[DFT (PBE)] La₂CoMnO₆ (C2/m): calculated band gap = 0.00 eV
[r²SCANh] BaZn(CO₃)₂ (P2₁/m): calculated band gap = 5.49 eV
[HSE06 hybrid DFT] orthorhombic perovskite NaMgH₃: calculated band gap = 4.53 eV
[r2SCAN meta-GGA] Sr2MnCd2As2O2 (I4/mmm): calculated band gap = 0.41 eV
[HSE06 hybrid DFT] InGeI₃ (Pnma): calculated band gap = 2.32 eV
[HSE06 hybrid DFT] Cu₂As₂Te₃I₂ (P-3m1): calculated band gap = 0.83 eV
[HSE06 hybrid DFT] double perovskite Ba₂CdTeO₆: calculated band gap = 2.87 eV; vs measured: Ba2CdTeO6 (I4/m): band gap 3.3 eV (powder, diffuse reflectance)
[r²SCAN+rVV10] RbF (Amm2): calculated band gap = 6.78 eV; vs measured: RbF (Fm-3m): band gap 10.0 eV (approximate value)
[HSE06 hybrid DFT] CuGaSe₂ (Pna2₁): calculated band gap = 1.46 eV; vs measured: CuGaSe2 (I-42d): band gap 1.7 eV (experimental value quoted from Samanta)
[HSE06 hybrid DFT] Mg₂NbN₃ (Cmc2₁): calculated band gap = 3.80 eV
[HSE06 hybrid DFT] BaSi3P2S4 (P21): calculated band gap = 2.67 eV
[HSE06 hybrid DFT] K5AuSb2 (R-3m): calculated band gap = 1.58 eV
[r²SCAN+rVV10] Ca₆GaBi₂ (P-62m): calculated band gap = 0.00 eV
[r2SCAN meta-GGA] LiAlO2 (C2/m): calculated band gap = 7.14 eV
[DFT (PBE)] U₃P₂Te₂ (I2₁3): calculated band gap = 0.00 eV
[r²SCAN+U] PbCr₂O₄ (Fd-3m): calculated band gap = 1.57 eV